Calculated properties

* HfCu2 (space group I4/mmm): DFT-r2SCAN volume 14.8 Å³ per atom
* W3OsC2 (space group P-6m2): DFT-r2SCAN volume 12.0 Å³ per atom
* NaAg2O4 (space group I41/a): DFT-r2SCAN volume 13.4 Å³ per atom
* copper molybdate (space group Cmcm): DFT-r2SCAN volume 13.0 Å³ per atom; vs observed: CuMoO4 (P-1): volume 12.68 Å³/atom (diffraction)
* Zr28Ti8In9Pb3C20Bi8As (space group P3m1): DFT-r2SCAN volume 18.5 Å³ per atom
* SrLu3Zr8N12 (space group P2/m): DFT-r2SCAN volume 12.7 Å³ per atom
* β-gallium oxide: DFT-r2SCAN volume 10.6 Å³ per atom; vs observed: volume 10.44 Å³/atom (273 K, diffraction)
* FrTh2As3 (space group P-6m2): r2SCAN+rVV10 volume 33.4 Å³ per atom
* AgAuSe (space group C2/m): DFT-r2SCAN volume 22.1 Å³ per atom
* IrO2H (space group R-3m): DFT-HSE06 volume 9.3 Å³ per atom
* ScNbN2 (space group P63/mmc): HSEsol volume 10.4 Å³ per atom
* Zn2Sn3Ta2O13 (space group P21/c): DFT-r2SCAN volume 11.6 Å³ per atom
* CsGaO2 (space group I-42d): r2SCAN+rVV10 volume 17.5 Å³ per atom
* Ta12As9S8 (space group R3m): DFT-r2SCAN volume 18.4 Å³ per atom
* LaTa2N4 (space group Cmcm): DFT-r2SCAN volume 12.4 Å³ per atom
* KBaYH6 (space group F-43m): DFT-r2SCAN volume 18.4 Å³ per atom
* Y4As2Se3 (space group P-3m1): r2SCAN+D4 volume 26.9 Å³ per atom
* IrBe4Al (space group F-43m): DFT-r2SCAN volume 9.4 Å³ per atom
* Ga16Al15Si2As31 (space group R3m): r2SCANh volume 22.6 Å³ per atom
* FeW4(N3)23NF (space group P1): r2SCAN+rVV10 volume 14.2 Å³ per atom
* Hf3In2C2 (space group P-3m1): DFT-r2SCAN volume 17.4 Å³ per atom
* anti-NiAs-type rhodium monoboride: r2SCAN+rVV10 volume 10.0 Å³ per atom
* Ga23Ge2As12P11 (space group P3m1), spin polarization neglected: DFT-HSE06 volume 21.8 Å³ per atom
* SrBe11Se12 (space group P-31m): DFT-HSE06 volume 16.6 Å³ per atom